Cr4SbP7 (P1), at 20 GPa
functional: DFT-PBEsol
density of states within about 0.4 eV of the Fermi level: 0.343 states/eV per atom

Mg2ScWO6 (R3), R3 order with 75% unlike pairs
functional: SOGGA
density of states within about 0.4 eV of the Fermi level: 0.536 states/eV per atom

ordered Nb2WSi1.5Ge0.5 (No. 8)
functional: r2SCAN+SOC
density of states within about 0.4 eV of the Fermi level: 0.552 states/eV per atom

Nb4Mn4Ni4Tl3Ga (No. 215), in the Nb4Mn4Ni4Al3Ga lattice
functional: DFT-r2SCAN
density of states within about 0.4 eV of the Fermi level: 0.830 states/eV per atom

Ag2CuAu9 (No. 12)
functional: OFR2
density of states within about 0.4 eV of the Fermi level: 0.275 states/eV per atom

W2MoCo2Ni7 (No. 12), under biaxial strain of -4.5% in the (010) plane, other dimensions fixed
functional: DFT-HSE06
density of states within about 0.4 eV of the Fermi level: 0.548 states/eV per atom

Pt4S3SeTe4 (P3m1)
functional: DFT (LDA)
remark: doubtful
density of states within about 0.4 eV of the Fermi level: 0.534 states/eV per atom

B2Sb4N3P3 (No. 156)
functional: TASK
density of states within about 0.4 eV of the Fermi level: 0.256 states/eV per atom

Mn7CuO8 (No. 123), in the Mg7CuO8 lattice
functional: HISS
density of states within about 0.4 eV of the Fermi level: 0.053 states/eV per atom
spin polarisation near the Fermi level: 48.19 %
largest spin moment on one atom: 4.362 μB

Sn2P3O10 (No. 8)
functional: DFT-r2SCAN
remark: doubtful: the average over energy may be far from the value at the Fermi level itself, and can even change the other way
density of states within about 0.4 eV of the Fermi level: 0.227 states/eV per atom

CrWN2 (No. 160), ↑↑ spin arrangement
functional: DFT (LDA)
density of states within about 0.4 eV of the Fermi level: 0.713 states/eV per atom
largest spin moment on one atom: 0.015 μB

Hf4CN2 (No. 1), P1 ordering, 25% unlike pairs
functional: DFT-PBEsol
density of states within about 0.4 eV of the Fermi level: 0.287 states/eV per atom
energy relative to the C2/m order: -21.68 meV/atom

Cr3Pt13 (No. 38)
functional: DFT-PBEsol
remark: not the ground state
density of states within about 0.4 eV of the Fermi level: 1.138 states/eV per atom
spin polarisation near the Fermi level: 40.61 %

Ca3FeNb2O9 (No. 164), P = 6 GPa
functional: DFT-r2SCAN
density of states within about 0.4 eV of the Fermi level: 0.138 states/eV per atom
spin polarisation near the Fermi level: -91.92 %
largest spin moment on one atom: 3.764 μB

Ba4Ru2SO7 (No. 12)
functional: DFT-HSE06
density of states within about 0.4 eV of the Fermi level: 0.216 states/eV per atom

SrCa3Pt2Pd (No. 160), R3m ordering, 25% unlike pairs
functional: DFT-PBEsol
density of states within about 0.4 eV of the Fermi level: 0.320 states/eV per atom
energy relative to the R3m order with 50% unlike pairs: 7.475 meV/atom

Hf4NiPd7Zn4 (No. 215)
functional: DFT-PBEsol
density of states within about 0.4 eV of the Fermi level: 0.565 states/eV per atom

Ca7Bi3O2 (No. 139)
functional: DFT-PBEsol
density of states within about 0.4 eV of the Fermi level: 0.427 states/eV per atom
shear modulus (Hill average): 23.34 GPa
Young's modulus (Hill average): 59.47 GPa
elastic constant C11: 89.09 GPa
elastic constant C12: 34.44 GPa
elastic constant C13: 35.94 GPa

ordered ZrSi2.5Ge1.5C2 (No. 160), P = 1 GPa
functional: GFN1-xTB (tight binding)
density of states within about 0.4 eV of the Fermi level: 0.592 states/eV per atom

Pd5Al (No. 59)
functional: DFT-r2SCAN
density of states within about 0.4 eV of the Fermi level: 0.809 states/eV per atom
shear modulus (Hill average): 41.45 GPa
Young's modulus (Hill average): 115.6 GPa
Poisson's ratio (Hill average): 0.395
longitudinal speed of sound in a polycrystal: 4.751 km/s
transverse speed of sound in a polycrystal: 1.980 km/s

Y6In3O2 (I4/mmm)
functional: DFT-PBEsol
density of states within about 0.4 eV of the Fermi level: 0.543 states/eV per atom
shear modulus (Hill average): 32.03 GPa
Young's modulus (Hill average): 83.63 GPa
elastic constant C11: 115.2 GPa
elastic constant C12: 56.38 GPa
elastic constant C13: 48.74 GPa

pyrochlore Lu2V2O7 (No. 227), P = 2 GPa
functional: vdW-DF2
density of states within about 0.4 eV of the Fermi level: 0.397 states/eV per atom
spin polarisation near the Fermi level: 93.28 %
largest spin moment on one atom: 0.964 μB
expt.: Lu2V2O7 (Fd-3m) at ambient pressure: ordered moment = 0.97 μB (powder, for V, 5 K, SQUID saturation moment per V)

TaV3O8 (No. 148), in the TaIr3O8 lattice
functional: DFT-PBEsol
density of states within about 0.4 eV of the Fermi level: 0.612 states/eV per atom
spin polarisation near the Fermi level: 99.06 %
shear modulus (Hill average): 82.07 GPa
Young's modulus (Hill average): 218.2 GPa
elastic constant C11: 344.9 GPa
elastic constant C12: 145.4 GPa

NbMo3SSe7 (No. 156), biaxially strained by +1.6% in the (0001) plane
functional: DFT-r2SCAN
density of states within about 0.4 eV of the Fermi level: 0.218 states/eV per atom